First-principles data

InSCl [P2_1/c] by r2SCAN+rVV10 => proportion of the positive part of the thermal expansion coefficient α at 300 K cancelled by phonons with Grüneisen parameter γ < 0, from the r2SCAN functional 0.00 %
Fe9Co7 [Pm-3m] by r²SCAN => net spin moment 2.41 μ_B/atom
Ba2MgO3 [C2/c] by r²SCAN => atomic volume 17.7 Å3/atom
wurtz-stannite Cu2MgSiS4(0 1 0) surface by r2SCAN+U => E_vac − E_VBM 5.77 eV
lithium praseodymium germanide Li8Pr7Ge10 [Cmmm] by r2SCAN+rVV10 => atomic volume 20.7 Å3/atom [measured: volume = 20.47 Å³/atom (200 K, diffraction)]
MgHgCd2Se4 [I-42m] by phonons at Γ and the response to a field (r2SCAN+rVV10) => static relative permittivity supplied to AMSET 11.1, ħω_po 19 meV
RbGe3As3(0 0 1) surface [Pnma] by r2SCAN+rVV10 => E_vac − E_VBM 2.85 eV
Ga3O3(AsO4) [R3m] by HSE06 => computed direct band gap 4.73 eV
neodymium tantalum oxide Nd3TaO7 [Cmcm] by HSE06 (remark: 4f levels left out) => computed energy gap 4.93 eV
CdZnSe2 [P-4m2] by HSE06 => computed energy gap 1.84 eV [measured: CdZnSe2 (alloy, F-43m): band gap = 2.1 eV (experimental value quoted from Adachi's 2009 compilation)]
Ag2ZnSiTe3S [Cm] by HSE06 => E_f -0.32 eV per atom
Ge2Te3 [R-3m], (11-26) surface by r2SCAN+rVV10 => workfunction 4.92 eV
8H-BaMnO3 [P63/mmc] by r2SCAN+U => B_0 113 GPa
3R-MoSe2 by HSE06 => computed direct band gap 1.92 eV [measured: MoSe2 (2H, P63/mmc): smallest direct gap = 1.69 eV (single crystal, 77 K, A exciton series limit, E perpendicular to c, exciton absorption series)]
K2NiF4-type Sr2TiO4 by HSE06 with independent particles, at long wavelengths => long-wavelength birefringence in the independent-particle approximation with HSE06 bands 0.036, HSE06 independent-particle refractive index in the long-wavelength limit 2.01
ZB GaAs by r2SCAN, on the structure from r2SCAN, of the electrons alone, at long wavelengths => n (r²SCAN) 3.416, Δn (r2SCAN) 0.000 [measured: refractive index = 3.6 (cubic -43m)]